{"formula": "Al2 As1 B1 P2", "sg": "P3m1, No. 156", "case": "-1.5% (10-10) biaxial strain", "xc": "WC", "calculated band gap [eV]": 0.8}
{"formula": "C3 Mo2 W1", "sg": "Amm2, No. 38", "xc": "HSE12s", "calculated band gap [eV]": 0.0}
{"formula": "Ga3 Ni1 Pt2 Y3", "sg": "P-62m, No. 189", "xc": "r2SCAN", "calculated band gap [eV]": 0.0}
{"formula": "rutile-type ruthenia", "case": "+2% (110) biaxial strain", "xc": "HISS", "calculated band gap [eV]": 0.0, "experiment": "unstrained RuO2 (P42/mnm): band gap 0 eV (a metal, no gap)"}
{"formula": "Ni1 O6 Se1 Sr1", "sg": "P312, No. 149", "case": "lattice fixed to that of SrNiTeO6", "xc": "HISS+SOC", "calculated band gap [eV]": 3.6}
{"formula": "Au1 Sr1", "sg": "R-3m, No. 166", "xc": "HSE06", "calculated band gap [eV]": 0.0}
{"formula": "C1 N1 Ta1 Ti3", "sg": "Imm2, No. 44", "xc": "HSE06", "calculated band gap [eV]": 0.0}
{"formula": "Nb1 W2", "sg": "Cmcm, No. 63", "case": "-2.4% (100) biaxial strain", "xc": "HISS+SOC", "calculated band gap [eV]": 0.0}
{"formula": "Br2 Cl1 Cs4 F4 I1", "sg": "Amm2, No. 38", "xc": "LDA", "calculated band gap [eV]": 2.2}
{"formula": "Ta4 Ti1", "sg": "R-3m, No. 166", "xc": "r2SCAN", "calculated band gap [eV]": 0.0}
{"formula": "Li1 Rb1 S1", "sg": "P4_2/mmc, No. 131", "xc": "HSE06", "calculated band gap [eV]": 2.5}
{"formula": "Cl1 Cs2 K1 O1", "sg": "P4/mmm, No. 123", "xc": "HSE06", "calculated band gap [eV]": 1.6}
{"formula": "Ag1 As1 Li2 S4", "sg": "I-42m, No. 121", "xc": "DD-r2SCANH", "calculated band gap [eV]": 2.9}
{"formula": "Hf1 Na2 O6 W1", "sg": "R-3, No. 148", "xc": "r2SCAN", "calculated band gap [eV]": 2.9}
{"formula": "Ga2 In1 P1 Sb2", "sg": "Cm, No. 8", "xc": "HSE06", "calculated band gap [eV]": 0.5}
{"formula": "Ba4SbICl4", "sg": "Cm", "case": "+0.5% uniaxial strain along [010]", "xc": "TPSSh", "calculated band gap [eV]": 2.3}
{"formula": "HfTi2In3", "sg": "P-3m1", "xc": "HSE06", "calculated band gap [eV]": 0.0}
{"formula": "Au3 Nb1 Se2 Te2", "sg": "Cmm2, No. 35", "case": "lattice fixed to that of Ag3NbSe2Te2", "xc": "HSE06", "calculated band gap [eV]": 1.3}
{"formula": "Co1 In4", "sg": "I4/mmm, No. 139", "xc": "BEEF-vdW", "calculated band gap [eV]": 0.0}
{"formula": "Mo1 Pd3 Zn2", "sg": "P4/mmm, No. 123", "xc": "HSE06", "calculated band gap [eV]": 0.0}
{"formula": "Mo1 Pt2", "sg": "I4/mmm, No. 139", "case": "lattice fixed to that of TaPt2", "xc": "HSE06", "calculated band gap [eV]": 0.0}
{"formula": "Ni2 Pd2 V1", "sg": "C2/m, No. 12", "xc": "HSE06", "calculated band gap [eV]": 0.0}
{"formula": "C3 Ge1 Si6", "sg": "R3m, No. 160", "xc": "SCAN+rVV10", "calculated band gap [eV]": 0.0}
{"formula": "Cr3 N1", "sg": "P6_322, No. 182", "xc": "r2SCAN", "calculated band gap [eV]": 0.0}
{"formula": "ordered Y3ZnAl0.5In1.5", "sg": "I4mm, No. 107", "xc": "HSE06", "calculated band gap [eV]": 0.0}
{"formula": "B3 V1", "sg": "R-3m, No. 166", "case": "lattice fixed to that of WB3", "xc": "optB88-vdW", "calculated band gap [eV]": 0.0}
{"formula": "H1 I1 K2 Se1", "sg": "P2_1/m, No. 11", "xc": "HSE06", "calculated band gap [eV]": 4.1}
{"formula": "Mo2 Rh1 S2 Se4", "sg": "P3m1, No. 156", "xc": "r2SCAN-L", "calculated band gap [eV]": 0.0}
{"formula": "Cr1 Ta2 V2 W1", "sg": "P4mm, No. 99", "xc": "HSE06", "calculated band gap [eV]": 0.0}
{"formula": "Ag1 Mo6 Ni1", "sg": "Pm-3, No. 200", "xc": "MS1", "calculated band gap [eV]": 0.0}
{"formula": "Ca2Pd3In", "sg": "R-3m", "xc": "optB88-vdW", "calculated band gap [eV]": 0.0}
{"formula": "B3 beryllium telluride", "xc": "HSE06", "calculated band gap [eV]": 2.7, "experiment": "band gap 2.8 eV (indirect)"}